First-principles data

- Hf3Ge2 [P4/mbm]: DFT (LDA) cell length a 7.020 Å, unit cell dimension c 3.613 Å; vs measured: a = 7.06, c = 3.72 Å (U3Si2 type)
- marcasite-type RuAs2 [Pnnm]: revPBE+D3 cell length a 5.413 Å, b-axis length 6.152 Å, unit cell dimension c 2.942 Å; vs measured: a = 5.41, b = 6.17 Å (on the paper's own axes)
- MgFe$_2$O$_4$ (magnesium ferrite) [Imma, #74]: DFT (r2SCAN) cell length a 5.892 Å, b-axis length 5.925 Å, unit cell dimension c 8.328 Å
- intermetallic TaMn$_2$ [P6$_3$/mmc, #194]: SCAN cell length a 4.925 Å, unit cell dimension c 7.923 Å; vs measured: a = 4.87, c = 7.96 Å (C14)
- VOCl (vanadium(III) oxychloride) [Pmmn, #59]: SCAN cell length a 3.304 Å, b-axis length 3.748 Å, unit cell dimension c 8.084 Å; vs measured: a = 3.3, b = 3.78, c = 7.91 Å (diffraction, on the paper's own axes)
- alpha-tin selenide [Pnma, #62]: DFT (r2SCAN) cell length a 11.680 Å, b-axis length 4.124 Å, unit cell dimension c 4.700 Å; vs measured: a = 11.518, b = 4.162, c = 4.444 Å (orthorhombic Pnma layered, 295 K, Pnma setting, X-ray diffraction, on the paper's own axes)
- wulfenite (lead molybdate): RPBE cell length a 5.580 Å, unit cell dimension c 12.624 Å; vs measured: a = 5.41, c = 12.08 Å
- B2 LaMg [Pm$\bar{3}$m, #221]: revPBE+D3 cell length a 3.883 Å; vs measured: a = 3.965 Å (CsCl type, 298 K)
- NiSO$_4$ (nickel sulfate) [Cmcm, #63]: r2SCAN+D4 cell length a 5.158 Å, b-axis length 7.813 Å, unit cell dimension c 6.251 Å; vs measured: a = 5.155, b = 7.842, c = 6.338 Å (diffraction, on the paper's own axes)
- triclinic CuWO4 [P-1]: DFT (PBE) cell length a 4.886 Å, b-axis length 4.929 Å, unit cell dimension c 6.104 Å, unit-cell parameter α 86.56 deg, crystallographic angle β 78.77 deg, angle between the a and b axes 85.08 deg; vs measured: a = 4.709, b = 5.845, c = 4.884 Å (triclinic cuproscheelite, powder x-ray diffraction, on the paper's own axes)
- YbCd6 [I23]: r2SCANh cell length a 15.620 Å; vs measured: a = 15.638 Å (diffraction)
- intermetallic Ni$_2$TaAl [Fm$\bar{3}$m, #225]: DFT (PBE) cell length a 5.987 Å; vs measured: a = 5.96 Å
- rock-salt BaSe [Fm-3m]: vdW-DF2 cell length a 6.789 Å; vs measured: a = 6.59 Å (powder, X-ray diffraction)
- szomolnokite (FeSO4·H2O) [C2/c]: DFT (LDA) cell length a 6.659 Å, b-axis length 7.758 Å, unit cell dimension c 7.388 Å, crystallographic angle β 117.12 deg; vs measured: a = 7.04, b = 7.576, c = 7.745 Å (single crystal, 113 K, single-crystal XRD, on the paper's own axes)
- zinc-blende aluminum arsenide: B3LYP cell length a 5.736 Å; vs measured: a = 5.66 Å (298 K)
- altaite (lead telluride): rVV10 cell length a 6.608 Å; vs measured: a = 6.46 Å (single crystal, 300 K)